Calculated properties

MACE-MPA-0+D3(BJ) (machine-learned potential) gives a neutral native Hf interstitial (Hfᵢ) in monoclinic HfTi₂SnS₈ in P2/m (24-site supercell, all Δμ = 0 relative to the elemental phases) a defect formation energy of -3.21 eV.

DFT-LDA gives a thin (0001)-oriented layer of Ru₂IrO₆ (parent-cubic {111} orientation, thickness of about 8 Å, with replacement of the outermost oxygen by sulfur) a density of electronic states g(E) within roughly 0.2 eV on either side of the Fermi level of 0.557 states/eV per atom.

r²SCAN gives orthorhombic Ba₂AgIn₃Sn₄ in C222 a density of electronic states g(E) within roughly 0.4 eV on either side of the Fermi level of 0.317 states/eV per atom.

r2SCAN+D3(BJ) predicts that YBiO2I2 in P4mm has a volume of 24.1 Å³/atom.

SCAN+rVV10 gives cubic WZn₆ in Fm3̄m (remark: doubtful) a density of electronic states g(E) within roughly 0.4 eV on either side of the Fermi level of 0.471 states/eV per atom.

GGA-PBEsol gives hexagonal La₃CoAl₃Sn₂ in P6̄2m a density of electronic states g(E) within roughly 0.2 eV on either side of the Fermi level of 0.514 states/eV per atom, a polycrystalline shear modulus in the Voigt-Reuss-Hill approximation of 44.20 GPa, an E_Hill of 110.1 GPa, a second-order elastic constant C11 of 108.3 GPa, a second-order elastic constant C12 of 43.07 GPa and a second-order elastic constant C13 of 55.10 GPa.

r2SCAN+D3(BJ) gives a neutral Al vacancy (next to 5 Al, 4 Cu and 2 Ir) in Ir2Cu3Al5 in C2/m (30-atom cell) a density of electronic states g(E) within roughly 0.4 eV on either side of the Fermi level of 0.320 states/eV per atom.

DFT-LDA predicts that the (110) surface of TiMnRh2 in P4/mmm (8.7 Å film) (remark: doubtful: it includes the strain energy of another functional's geometry) has a surface energy γ of 2.25 J m⁻².

HSE predicts that Te-site P (PTe) in monoclinic Sc₄CuTe in P2₁/m (12.5% P doping) has a density of electronic states g(E) within roughly 0.4 eV on either side of the Fermi level of 0.681 states/eV per atom.

HSE predicts that a neutral Sn-on-Ge antisite defect (SnGe) (site 1 of 2) in tetragonal ordered Y₄Ge₂.₅Sn₀.₅ in I4̄ (calculated in a cell of 28 atoms) has a density of electronic states g(E) within roughly 0.4 eV on either side of the Fermi level of 0.334 states/eV per atom.

DFT-LDA gives a neutral vacant S site (VS) (site 2 of 3) in monoclinic Ti₂Pt₂S₃Se₅ in Pm (24-site supercell, all Δμ = 0 relative to the elemental phases) (remark: doubtful: it includes the strain energy of another functional's geometry) a defect formation energy of 2.77 eV.

r²SCAN predicts that tetragonal actinium oxybromide in P4/nmm has a calculated bandgap of 4.73 eV.

r²SCAN predicts that TiRh3In2 in P4/mmm has a density of electronic states g(E) within roughly 0.4 eV on either side of the Fermi level of 0.509 states/eV per atom, a polycrystalline shear modulus in the Voigt-Reuss-Hill approximation of 64.40 GPa, an E_Hill of 172.3 GPa, a second-order elastic constant C11 of 270.3 GPa, a second-order elastic constant C12 of 114.0 GPa and a second-order elastic constant C13 of 154.9 GPa.

DFT-LDA gives orthorhombic AgSe₃I in Pmna a calculated widest DOS gap near the Fermi level EF of 1.405 eV and a calculated occupied-unoccupied gap of 1.405 eV.

HSE predicts that the (010) face of monoclinic CuCd₂InSe₄ in Cm (6.3 Å thick film) has a calculated direct band gap of 1.450 eV. Experimentally, bulk CuCd2InSe4 (alloy, F-43m) has a band gap of 1.05 eV.

r2SCAN+SOC gives a neutral Nb vacancy (site 2 of 4) in Nb4VC2N3 in Amm2 (50-atom cell) a density of electronic states g(E) within roughly 0.4 eV on either side of the Fermi level of 0.500 states/eV per atom.